[r2SCAN] MgCu2-type HfMo2: r.m.s. velocity on the Fermi surface = 6.14 10⁵ m/s, a-axis plasma frequency = 5.13 eV, intraband plasma frequency for b-axis polarisation = 5.13 eV, Drude plasma frequency for E ∥ c = 5.13 eV
[PBEsol] hexagonal Hf2TaWC4 in P63/mmc, no. 194: bulk modulus B = 311 GPa
[r2SCAN] hexagonal Ta4Rh3 in P6/mmm, no. 191: mass density = 15.16 g/cm³, decomposition energy ΔEd (compound minus competing phases) = 66 meV/atom, cohesive energy = 7.29 eV atom⁻¹, Fermi-level density of states = 0.67 per eV per atom
[HSE06] orthorhombic Ga2GeO5 in Pnma, no. 62: formation energy from the elements = -1.85 eV atom⁻¹
[r2SCAN] Sc7HfV7O28(CO4) in Cm: calculated energy gap = 2.41 eV
[r2SCAN] orthorhombic FePt4Ga2 in Ibam, no. 72: max. atomic moment = 3.27 Bohr magnetons, magnetization = 0.00 T, abs((N_↑ − N_↓)/(N_↑ + N_↓)) at EF = 0.00 %, E(lowest non-FM order) − E(FM) = -28.9 meV per magnetic atom
[r²SCAN+rVV10] Ba2PdGeSi2 in P21: volume per atom = 25.6 Å^3/atom
[r²SCAN+rVV10] monoclinic KTaW5S12 in Pm, no. 6: calculated energy gap = 1.81 eV
[r2SCAN] TiZn2Al in P4/mmm: formation energy from the elements = -0.36 eV atom⁻¹
[r2SCAN] Mn2Rh2Sb in P-4m2: formation energy from the elements = -0.40 eV atom⁻¹
[r2SCAN] CoMn2V3O8 in R-3m (remark: the magnetic order is undecided): max. atomic moment = 3.87 Bohr magnetons, magnetization = 0.00 T
[r2SCAN] MoO3 in P212121: calculated energy gap = 2.21 eV; vs expt.: MoO3 (orthorhombic alpha-MoO3, Pnma): band gap 3.2 eV
[r²SCAN+rVV10] Ba2Sr2ZrW3O6N6 in R-3m: volume per atom = 13.2 Å^3/atom
[r2SCAN] hexagonal MgZr3Al3 in P-6m2, no. 187: modulus of rigidity = 66 GPa, modulus of elasticity in tension = 162 GPa
[r2SCAN] cubic Hf3TaC4 in Pm-3m, no. 221: modulus of rigidity = 215 GPa, modulus of elasticity in tension = 509 GPa
[r2SCAN] monoclinic GdSn22SbO48 in Cm, no. 8: modulus of elasticity in tension = 246 GPa
[r2SCAN] orthorhombic BaYGe in Pnma, no. 62: calculated energy gap = 0.00 eV
[the study of a defect (r²SCAN, against HSE06's band edges)] tetragonal Ca2Al6O11 in P42/mnm, no. 136, interstitial F atom: E_f(defect) at EF = (EV + EC)/2 for the most favorable chemical potentials = 3.67 eV, E_f(F_i) at EF = E_VBM + Eg/2 with μ_F at its elemental value = 0.13 eV
[r2SCAN] tetragonal Cs2Zr11Al3Sb2 in I4/mmm, no. 139: mass density = 4.99 g/cm³, cohesive energy = 4.81 eV atom⁻¹, Fermi-level density of states = 0.791 per eV per atom
[r2SCAN] tetragonal Ti2TaO5N(100) surface in I41md, no. 109: specific surface energy = 0.85 J/m2
[r2SCAN] hexagonal Ti4Mn3Fe3Ni2 in P-6m2, no. 187: average vacancy-set energy = 1.79 eV
[r2SCAN] monoclinic Na3YI2Br4 in P21/c, no. 14: modulus of rigidity = 9 GPa, modulus of elasticity in tension = 23 GPa
[r2SCAN] tetragonal YNbO4 (yttrium niobate) in I41/amd, no. 141: modulus of rigidity = 44 GPa, modulus of elasticity in tension = 120 GPa
[r2SCAN] hexagonal Sc4As3Se in P-6m2, no. 187: mass density = 4.84 g/cm³, decomposition energy ΔEd (compound minus competing phases) = 38 meV/atom, cohesive energy = 5.07 eV atom⁻¹, Fermi-level density of states = 0.37 per eV per atom